ordered W0.25Mo0.75Te2 (No. 187) / DFT-LDA / volume: 24 Å³ per atom
Nb8CN7 (No. 12), -1% uniaxial strain along [100] / DFT (PBEsol) / volume: 10 Å³ per atom
Hf2Sn2S7Te (No. 8), at 4 GPa / PET-OMAD-S (machine-learned potential) / volume: 22 Å³ per atom
NbTe2 (No. 194) / PBE+D3(BJ) / volume: 25 Å³ per atom; vs measured: NbTe2 (C2/m): volume = 26.20 Å³/atom (diffraction)
AlBN2 (No. 156), at 8 GPa / DFT-LDA / volume: 8 Å³ per atom
Th2MnN3 (No. 12) / CHGNet 0.3.0 (machine-learned potential) / volume: 14 Å³ per atom
InSc3N4 (P-6m2) / r2SCAN meta-GGA / volume: 14 Å³ per atom
quadruple perovskite CaCu3Cr4O12 / PBE+U / volume: 10 Å³ per atom